Calculated properties

r2SCAN with HSE06 band edges gives Cl on the O site in trigonal ordered Ge₀.₇₅Si₀.₂₅O₂ (P3₂21, no. 154) (site 6c at 0.19 0.55 0.92, in the growth that favours it most) (remark: further charges may be stable) a formation energy with Fermi level in mid gap of 0.93 eV.
r2SCAN+rVV10 gives VBSe3 (R-3) an exfoliation energy of 24.3 meV/Å², an exfoliation energy of 76 meV/atom, a layer states at Fermi level of 0.45 per eV per atom, a layer work function of 6.07 eV and a layer net moment of 1.08 μB per formula unit.
HSE predicts that interstitial Ca in CaSiO₃-walstromite (remark: further charges may be stable) has a zero phonon line (hole capture at charge +1) of 5.01 eV, a relaxation energy (hole capture at charge +1) of 1.13 eV, a mean phonon energy (hole capture at charge +1) of 54 meV, a classical barrier to nonradiative capture (hole capture at charge +1) of 3.32 eV, an emission peak if radiative (hole capture at charge +1) of 3.88 eV and an emission width at 300 K (hole capture at charge +1) of 0.66 eV.
r2SCAN with HSE06 band edges predicts that O on the As site in monoclinic calcium aluminum arsenide (Ca₃Al₂As₄) (C2/c, no. 15) (site 8f at 0.15 0.09 0.94) (remark: further charges may be stable) has a transition level above valence band (+1/-1) of 1.21 eV and a transition level below conduction band (+1/-1) of 0.52 eV.
r²SCAN predicts that rhombohedral silver indium selenide (AgInSe₂) (R3̄m, no. 166) has a volume of 22.6 Å³ per atom. Experiment gives AgInSe2 (I-42d) a volume of 27.00 Å³/atom (diffraction).
HSE gives Sn on Hf's site next to interstitial O in monoclinic HfO2 (P21/c) (remark: the host may rearrange around Sn_Hf–O_i(-4)) a net spin moment (charge -4) of 0 μB.
r2SCAN with HSE06 band edges gives O vacancy in RbZn4(BO3)3 (P2/c) (site 4g at 0.04 0.25 0.89, in the growth that favours it most) (remark: further charges may be stable) a formation energy with Fermi level at valence band top (charge +2) of -2.40 eV, a formation energy with Fermi level at valence band top (charge +1) of 0.05 eV and a formation energy with Fermi level at valence band top (charge 0) of 1.79 eV.
r2SCAN+rVV10 with HSE06 band edges gives O on Cl's site in HgCd3Cl8 (R-3m) (site 18h at 0.16 0.84 0.58, in equilibrium with the phases into which the crystal would decompose) a formation energy with Fermi level in mid gap of 1.90 eV.
HSE predicts that the (10-11) surface of Ba3SrIrO6 (R-3c) (ending in half a plane of Ba over O, from the bulk band edges) (remark: The ionisation energy lies outside the usual range, so it may be wrong) has an electron affinity of 2.80 eV.
r²SCAN predicts that a (110)-oriented surface of monoclinic lanthanum copper oxide (La₃CuO₆) (P2/m, no. 10) (terminated by O over O and LaO, from the bulk band edges) has an electron affinity of 4.43 eV.
r2SCAN+rVV10 predicts that a (001)-oriented surface of orthorhombic ordered InAs₀.₂₅P₀.₇₅ (Amm2, no. 38) (terminated by a half layer of In over 2 P and, on the other side, terminated by a half layer of In over AsP) has a mean surface energy of 1.02 J/m² and a mean tensile surface stress averaged over directions of 0.3 N/m.
r²SCAN predicts that the (001) surface of Ru4Si3 (Pnma) (ending in RuSi over RuSi and Ru) has a work function of 4.66 eV.
HSE predicts that a (001)-oriented surface of monoclinic barium chromium oxide (Ba₂CrO₅) (C2/m, no. 12) (terminated by O over CrO, from the bulk band edges) has an electron affinity of 3.75 eV.
r²SCAN gives the (110) surface of BaIr2Si2 (P21/c) (ending in Ba over BaSi) a work function of 2.63 eV.
r2SCAN with HSE06 band edges gives La vacancy in LaCuOSe (P4/nmm) (in the growth that favours it most) (remark: further charges may be stable) a formation energy with Fermi level at valence band top (charge -3) of 3.64 eV.
DD-RSH-CAM predicts that S vacancy in CaSb10O10S6 (C2/c) (site 8f at 0.2 0.48 0.97) (remark: further charges may be stable; The perfect crystal gains by a distortion that a defect or a carrier set off in another calculation, so it is probably unstable at 0 K, and these numbers are for the undistorted form) has a transition level above valence band (+2/0) of 1.41 eV and a transition level below conduction band (+2/0) of 1.48 eV.